1. Ca15BaS16 (Im-3m, No. 229): r2SCAN meta-GGA volume 23.8 Å³/atom
2. Mg2ThSi2 (P4/mmm, No. 123): r2SCAN meta-GGA volume 20.7 Å³/atom
3. Heusler Ni2LiGe: r2SCAN meta-GGA volume 11.1 Å³/atom
4. Y2AsSe (P4/mmm, No. 123): r2SCAN+rVV10 volume 24.0 Å³/atom
5. BeB2 (Cmcm): r2SCAN+rVV10 volume 7.7 Å³/atom
6. Ga15YN16 (P3m1, No. 156), non-spin-polarized: r2SCANh volume 11.7 Å³/atom
7. CdIr2Y2 (Immm, No. 71): r2SCAN meta-GGA volume 21.4 Å³/atom
8. CuSr2O2Br (R-3m, No. 166): r2SCAN meta-GGA volume 22.3 Å³/atom; vs measured: volume 22.21 Å³/atom (diffraction)
9. BaGaSiH (P3m1): r2SCAN meta-GGA volume 20.8 Å³/atom; vs measured: volume 21.11 Å³/atom (diffraction)
10. Os8Y3B6 (Fmmm, No. 69): r2SCAN+rVV10 volume 13.5 Å³/atom
11. CuSr2O2I (R-3m, No. 166): r2SCAN+rVV10 volume 23.6 Å³/atom
12. In2RhLi (Fm-3m, No. 225): r2SCAN meta-GGA volume 16.9 Å³/atom
13. SnTi3C (Pm-3m, No. 221), non-spin-polarized: r2SCAN+rVV10 volume 15.0 Å³/atom
14. Cu26Sb (Fm-3m, No. 225): r2SCAN meta-GGA volume 11.9 Å³/atom
15. ThCr2Si2-type SrCo2Si2 (I4/mmm): DFT (PBEsol) volume 15.9 Å³/atom
16. AgSr2O2Br (R-3m, No. 166): r2SCAN+rVV10 volume 22.8 Å³/atom
17. Zn3CdSe4 (P-43m, No. 215): r2SCAN meta-GGA volume 24.1 Å³/atom
18. HfSi31 (I-43m): r2SCAN meta-GGA volume 20.6 Å³/atom
19. Al2RhLi (Fm-3m, No. 225): r2SCAN+rVV10 volume 13.4 Å³/atom; vs measured: volume 13.35 Å³/atom (diffraction)
20. AlSc3O (Pm-3m, No. 221): r2SCAN+rVV10 volume 16.6 Å³/atom
21. Ga27As26N (F-43m, No. 216): r2SCAN meta-GGA volume 22.2 Å³/atom
22. beta-V2O5 (P21/m): r2SCAN+rVV10 volume 11.1 Å³/atom; vs measured: V2O5 (Pmmn): volume 12.91 Å³/atom (diffraction)
23. FeSi31 (I-43m, No. 217): r2SCAN meta-GGA volume 20.2 Å³/atom
24. magnesia: r2SCAN meta-GGA volume 9.2 Å³/atom; vs measured: volume 9.34 Å³/atom (296 K, diffraction)